Calculated properties

With GGA-PBE, we obtain for the (11-20) surface of GaAlNP [P3m1] (7.0 Å film) a calculated smallest direct gap of 1.141 eV. Calculations on the (112̄0) surface of trigonal PbAs₂O₆ [P3̄1m] (10.0-Å-thick slab) with GGA-PBEsol yield a calculated smallest direct gap of 2.628 eV. With PBE0@PBE, we obtain for the (112̄0) surface of rhombohedral ordered AlP₀.₅As₀.₅ [R3m] (11.8-Å-thick slab) a calculated smallest direct gap of 2.851 eV. With GGA-PBE, we obtain for wurtzite zinc selenide a calculated smallest direct gap of 1.190 eV. Experiment gives ZnSe (P63mc) a band gap of 2.83 eV (wurtzite, 300 K, direct). Calculations on the (0001) surface of geikielite (magnesium titanate) [R3̄] (9.2-Å-thick slab) with HSEsol yield a calculated smallest direct gap of 5.381 eV. When bulk MgTiO3 (geikielite, R-3) is measured, the band gap is 3.7 eV. With PBE0@PBE, we obtain for a two-dimensional (2D) nanosheet of monoclinic ordered Sn₀.₅Ge₀.₅Se₀.₅Te₀.₅ [Pm] (1-layer) a calculated smallest direct gap of 1.770 eV. Calculations on tetragonal silicon diselenide (SiSe₂) [I4̄2d] with HSE06@PBE yield a calculated smallest direct gap of 3.470 eV. With GGA-PBEsol, we obtain for the (112̄0) surface of rhombohedral HfSiC₂ [R3m] (6.6-Å-thick slab) a calculated smallest direct gap of 0.879 eV. Calculations on a two-dimensional (2D) nanosheet of rhombohedral SnBiSbTe₄ [R3m] (thickness of 2 layers) with HSE yield a calculated smallest direct gap of 0.693 eV. With GGA-PBE, we obtain for the (112̄0) surface of rhombohedral ordered In₀.₅Ga₀.₅P₀.₇₅As₀.₂₅ [R3m] (4.1-Å-thick slab) a calculated smallest direct gap of 1.930 eV. With HSE, we obtain for the (112̄0) surface of trigonal In₂NP [P3m1] (5.8-Å-thick slab) a calculated smallest direct gap of 1.467 eV. Calculations on a sheet of SnSSe [P3m1] (3 layers) with HSE06@PBE yield a calculated smallest direct gap of 1.740 eV. Calculations on the (010) surface of orthorhombic ordered Sn₀.₅Si₀.₅O₂ [Cmmm] (9.6-Å-thick slab) with HSE06@PBE yield a calculated smallest direct gap of 3.298 eV. With GGA-PBE, we obtain for the (110) surface of cubic aluminum nitride (AlN) [Fm3̄m] (5.7-Å-thick slab) a calculated smallest direct gap of 0.710 eV. When AlN (F-43m) is measured, the smallest direct gap is 5.93 eV (film, spectroscopic ellipsometry). With PBE0@PBE, we obtain for the (001) surface of rocksalt potassium chloride (6.2-Å-thick slab) a calculated smallest direct gap of 6.950 eV. In experiments on bulk KCl (rock-salt, Fm-3m), the band gap is 8.5 eV (approximate). Calculations on the (110) surface of cubic Cs₂PdF₆ [Fm3̄m] (9.5-Å-thick slab) with GGA-PBEsol yield a calculated smallest direct gap of 2.027 eV.